Calculations on the neutral Sb(Br) defect in Br3 Sb1 Sr3 (space group Pm-3m) (28 atoms/cell) with DFT-r2SCAN (remark: doubtful: the moment doesn't fit the electron count, so bands are partly filled on this k-mesh) yield a computed widest gap near the Fermi level of 0.975 eV and a computed gap between filled and empty levels of 0.000 eV.
With DD-r2SCANH, we obtain for the Zr(La) defect in Fe1 La2 Na1 O6 (space group R-3) (site fraction 1/6) (remark: doubtful) a computed widest gap near the Fermi level of 0.942 eV.
Calculations on Na1 Rh1 S2 (space group R-3m) with DFT-HSE06 yield a computed widest gap near the Fermi level of 2.082 eV and a computed gap between filled and empty levels of 2.082 eV.
With WC, we obtain for Al2 Se3 Te1 Zn1 (space group P1) a computed widest gap near the Fermi level of 1.873 eV and a computed gap between filled and empty levels of 1.873 eV.
Calculations on the La(Sr) defect in Co1 Nb1 O6 Sr2 (space group Fm-3m) (site fraction 1/8) with r2SCAN+rVV10 (remark: doubtful: the cells may be in different spin or electronic states, so their differences needn't come from the stated change) yield a computed widest gap near the Fermi level of 1.338 eV and a computed gap between filled and empty levels of 0.000 eV.
In experiments on undoped Ba3 In2 O6 (tetragonal, I4/mmm), the band gap is 2.8 eV (powder). Calculations on the Y(Ba) defect (22-fold site) in Ba3 In2 O6 (space group I4/mmm) (site fraction 1/9) with DFT-r2SCAN yield a computed widest gap near the Fermi level of 1.184 eV and a computed gap between filled and empty levels of 0.000 eV.
Calculations on S substituting for Te (site 3 of 4) in BiTe2 (space group C2/m) (1 in 24) with HSE06+D3(BJ) (remark: doubtful: the k-points may have missed a band edge, or a crossing of bands) yield a computed widest gap near the Fermi level of 0.917 eV and a computed gap between filled and empty levels of 0.917 eV.
In the lab, undoped Cl1 Rb1 (rocksalt, Fm-3m) shows a band gap of 8.2 eV (80 K, direct, Γ15(3/2)-Γ1 interband threshold, optical absorption). Calculations on the S(Cl) defect (site 2 of 2) in Cl1 Rb1 (space group R3m) (25% S doping) with CAM-B3LYP yield a computed widest gap near the Fermi level of 2.797 eV, a computed gap between filled and empty levels of 0.000 eV and a net spin moment of the cell of 1 μB.
Calculations on the neutral Cd(i) defect in Cd5 S3 Te3 Zn1 (space group Cm) (36 atoms/cell) with DFT-HSE06 (remark: doubtful) yield a computed widest gap near the Fermi level of 0.477 eV, a net spin moment of the cell of 0.250 μB and a largest spin moment on one atom of 0.054 μB.
Experimentally, undoped AgAlSe2 (I-42d) has a band gap of 2.55 eV. With r2SCAN+D4, we obtain for the Sb(Se) defect in chalcopyrite AgAlSe2 (site fraction 1/16) (remark: doubtful) a computed widest gap near the Fermi level of 0.905 eV.
Calculations on O1-NiO2 (space group P-3m1) with GW (G0W0 from HSE06) yield a computed widest gap near the Fermi level of 2.940 eV and a computed gap between filled and empty levels of 2.940 eV.
With DFT-HSE06, we obtain for the Bi(Te) defect in Rb1 Sc1 Te2 (space group R-3m) (site fraction 1/14) a computed widest gap near the Fermi level of 1.243 eV and a computed gap between filled and empty levels of 0.000 eV.
As measured, undoped O2 Si1 (α-quartz, P3121) has a band gap of 8.9 eV. With HISS, we obtain for the H(O) defect (site 4 of 8) in O2 Si1 (space group C2/m) (site fraction 1/24) a computed widest gap near the Fermi level of 4.854 eV, a computed gap between filled and empty levels of 2.968 eV, a net spin moment of the cell of 1 μB and a largest spin moment on one atom of 0.100 μB.
With HSE06+D3(BJ), we obtain for In8 S1 Se4 Te3 (space group P3m1) a computed widest gap near the Fermi level of 0.832 eV and a computed gap between filled and empty levels of 0.832 eV.
As measured, undoped MgGeO3 (Pbca) has an optical gap of 5.68 eV (polycrystal, 295 K, diffuse reflectance). Calculations on the In(Ge) defect in CaIrO3-type MgGeO3 (16.7% In doping) with HSE12s (remark: doubtful: differences from other cells or methods may come from unequal k-meshes, smearings or other settings) yield a computed widest gap near the Fermi level of 3.411 eV and a computed gap between filled and empty levels of 0.361 eV.
With HISS, we obtain for S substituting for O (site 5 of 5) in Li4TeO5 (space group P-1) (1 in 20) a computed widest gap near the Fermi level of 4.722 eV and a computed gap between filled and empty levels of 4.722 eV.